We ran PBEsol on SrTaO3 (I4/mcm) and found that its heat of formation is -2.97 eV/atom.

We ran HSE06 on Hf3AlN2 (Immm) (remark: doubtful: it includes the strain energy of another functional's geometry) and found that its heat of formation is -0.93 eV/atom.

We ran LAK on Nb2Sn3Te10 (P-3m1) (remark: doubtful: it includes the strain energy of another functional's geometry) and found that its heat of formation is -0.11 eV/atom.

When MgGeIn2Ga2O8 (Cm) is calculated with BLYP (remark: doubtful: it includes the strain energy of another functional's geometry), the heat of formation is -1.61 eV/atom.

We ran r²SCAN on NbNi5 (F-43m) and found that its heat of formation is -0.18 eV/atom.

When Nb5Mo3 (P4/mmm) is calculated with r²SCAN+rVV10 (remark: doubtful: it includes the strain energy of another functional's geometry), the heat of formation is -0.12 eV/atom.

We ran PET-OMat-S (machine-learned potential) on NbNi (Pmma) and found that its heat of formation is -0.14 eV/atom. As measured, NbNi (phase not stated) has a formation enthalpy of -0.234 eV/atom.

When ZrPt5Co2 (I4/mmm) (FM spin arrangement) is calculated with HSE06, the heat of formation is -0.84 eV/atom.

We ran r²SCAN on La2AsBi (P4/mmm) and found that its heat of formation is -1.52 eV/atom.

When Ti2NbN3 (Immm) is calculated with LAK (remark: doubtful: it includes the strain energy of another functional's geometry), the heat of formation is -1.57 eV/atom.

We ran PBE on Nd3Fe3Ge7 (Amm2) and found that its heat of formation is -0.49 eV/atom.

We ran vdW-DF2 on ordered Mg0.5Zn0.5Ti2Ag (R-3m) and found that its heat of formation is 0.11 eV/atom.

We ran HSE06 on ordered W0.625Mo0.375 (P4/mmm) and found that its heat of formation is 0.00 eV/atom.

We ran PBEsol on V2N (P42/mnm) and found that its heat of formation is -1.04 eV/atom. Experimentally, V2N (P-31m) has a formation enthalpy of -264.5 kJ/mol (298 K).

We ran SCAN on Ni5In2Bi (I4/mmm) (remark: doubtful: it includes the strain energy of another functional's geometry) and found that its heat of formation is 0.18 eV/atom.

When Cu8In3Sn (R3m) is calculated with r²SCAN, the heat of formation is 0.00 eV/atom.

We ran LDA on ordered Li0.5Na0.5BiS2 (P2/m) (remark: doubtful: it includes the strain energy of another functional's geometry) and found that its heat of formation is -0.84 eV/atom.

We ran r²SCAN+D3(BJ) on Rb2CdTiO4 (I-4) and found that its heat of formation is -2.27 eV/atom.

We ran PBEsol on Cd5Cu (Cmmm) and found that its heat of formation is 0.08 eV/atom.

When C6H10BrNO2 (P-1) is calculated with vdW-DF2 (remark: doubtful: it includes the strain energy of another functional's geometry), the heat of formation is -0.37 eV/atom.

We ran PBEsol on strontium hafnium selenide (SrHfSe3) (Amm2) and found that its heat of formation is -1.44 eV/atom.

We ran PET-MAD-S 1.6 (machine-learned potential) on ordered FrPtBr1.5Cl1.5 (R-3m) and found that its heat of formation is -1.16 eV/atom.

We ran r²SCAN on TiPd2CoSi4 (Pm) and found that its heat of formation is -0.40 eV/atom.

When PtNi2Ge4 (R-3m) is calculated with LDA (remark: doubtful: it includes the strain energy of another functional's geometry), the heat of formation is -0.36 eV/atom.

We ran MS-B86bl on rock-salt SnTe (Fm-3m) and found that its heat of formation is -0.27 eV/atom. Experimentally, it has a formation enthalpy of -61.2 kJ/mol (NaCl structure (B1), 298 K).

When RuGa2 (P4/mmm) is calculated with OFR2, the heat of formation is -0.23 eV/atom. Experimentally, RuGa2 (Fddd) has a formation enthalpy of -123 kJ/mol (give or take 0.017, by direct synthesis calorimetry).

We ran PBEsol on MoPt4Ni4 (I4/mmm) and found that its heat of formation is -0.11 eV/atom.

We ran r²SCAN+D3(BJ) on C12H8N2O4 (P-1) and found that its heat of formation is -0.36 eV/atom.

When Rb2GeBr2I2 (I4/mmm) is calculated with PET-OMAD-S (machine-learned potential), the heat of formation is -1.27 eV/atom.

When Ag2SnPbTe4 (Fmm2) is calculated with PET-OMat-S (machine-learned potential), the heat of formation is -0.18 eV/atom.

We ran HSE06 on Ni2Te (P6_3/mmc) and found that its heat of formation is -0.03 eV/atom.

When Ta3Au3Zn3Al2Ga (P-1) is calculated with HSE06, the heat of formation is -0.20 eV/atom.